Q: What does DFT (r2SCAN) give for BaAu2O4 (space group I41/a)?
A: The bulk modulus is 104 GPa.

Q: What does DFT (r2SCAN) give for BiPdDy (space group F-43m, cubic) (remark: 4f moments left out)?
A: The net moment is 0.00 μB per atom.

Task: estimate the r²SCAN, from the optical spectrum result for GaPtY (space group Pnma, orthorhombic).
Answer: plasma energy of the free electrons 4.10 eV

Q: What does r²SCAN+rVV10 with independent particles and HSE06's gap, where absorption reaches 1 per μm give for Rb2Pt3S4 (space group Fmmm) (remark: by direct transitions alone, 0.20 eV above the indirect gap)?
A: The photon energy at which absorption reaches 1 per μm is 2.57 eV.

Task: estimate the DFT (r2SCAN) result for NaTaMoO6 (space group R3).
Answer: volume 12.7 Å³ per atom

Task: estimate the r²SCAN+rVV10 result for Sn2SeBr2 (space group P21/m, monoclinic).
Answer: energy of formation -0.65 eV per atom

Q: What does DFT (r2SCAN) give for L12 scandium trialuminide (space group Pm-3m, cubic)?
A: The energy of formation is -0.48 eV per atom.
Experimentally, it has a formation enthalpy of -174 kJ/mol (L12 ordered cubic, 300 K).

Q: What does DFT (r2SCAN) give for PtAu (space group P4/mmm)?
A: The net moment is 0.00 μB per atom.